DFT results

crystal, symmetry, system, theory, calculated band-gap energy [eV], experimental value
B1 yttrium mononitride, -, (001)-plane biaxial strain: +0.8%, r²SCAN, 0.56, unstrained YN (Fm-3m): band gap 1.5 eV
N4 Si1 Zr2, "Pm, #6", -, GGA-PBE, 1.94, -
orthorhombic strontium hafnium oxide, "Pnma, #62", (001)-plane biaxial strain: +1.2%, GGA-PBEsol, 4.19, "SrHfO3 (Pnma): band gap 6.1 eV (film, spectroscopic ellipsometry)"
Co3Ni5B4 (cobalt nickel boride), "Amm2, #38", (001)-plane biaxial strain: -2%, GGA-PBEsol, 0.00, -
L12 Fe3Ni, "Pm-3m, #221", under uniaxial strain of -1% in the [001] direction, GGA-PBEsol, 0.00, -
ZrSe2 (zirconium(IV) selenide), "P21/c, #14", -, HSE06@PBE, 1.04, ZrSe2 (P-3m1): band gap 1.2 eV
KTlTe (potassium thallium telluride), "Pnma, #62", -, GGA-PBEsol, 0.82, -
Ta4Nb4As3P5, Pm, +1.6% uniaxial strain along [100], r²SCAN+rVV10, 0.00, -
ordered InAs0.25P0.75, "P-43m, #215", -, PBE+D3(BJ), 0.29, -
SnSrHf2O6 (tin strontium hafnium oxide), "Pmm2, #25", -, GGA-PBE, 3.20, -
BeZnS2 (beryllium zinc sulfide), "P3m1, #156", (0001)-plane biaxial strain: +3%, GW (G₀W₀@PBE), 4.35, -
T-phase BFO, -, -, rev-vdW-DF2, 0.43, -
ordered Ta0.5Nb0.5SbO5, "Pm, #6", -, GGA-PBEsol, 1.27, -
ordered Ba0.5Sr0.5TiO3, "Pm, #6", -, HSEsol, 3.42, "Ba0.5Sr0.5TiO3 (alloy, Pm-3m): band gap 3.46 eV (film, optical absorption edge)"
MgCd3S2Se2, Amm2, -2.4% biaxial strain in the (010) plane, GGA-PBEsol, 1.03, -
CaMnIrP2 (calcium manganese iridium phosphide), "I-4m2, #119", -, GGA-PBE, 0.00, -